Formula & Symmetry & System & measured & Method & Volume [Å³/atom] \\
\hline
AsSeCl & P21/m & - & - & LDA & 23 \\
36H-SiC & - & - & volume = 10.33 Å³/atom (diffraction) & MEAM (force field) & 10 \\
W$_{4}$AuGeC$_{2}$ & P$\bar{6}$m2 & - & - & HISS & 13 \\
Pd8SeS & P-4 & +1.6% uniaxial strain along [100] & - & SevenNet-l3i5 (machine-learned potential) & 16 \\
In$_{2}$Al$_{5}$P$_{6}$As & R3m & +0.75% biaxial strain in the (11-20) plane & - & PBEsol & 22 \\
Pb$_{4}$H$_{6}$Cl$_{10}$Si$_{4}$ & P$\bar{1}$ & at 1.5 GPa & - & LDA & 20 \\
CaCrF$_{6}$ & Fm$\bar{3}$m & - & CaCrF6 (R-3): volume = 14.54 Å³/atom (diffraction) & vdW-DF-C09 & 17 \\
chalcopyrite CuGaTe$_{2}$ & - & +1.5% uniaxial strain along [100] & - & LDA & 26 \\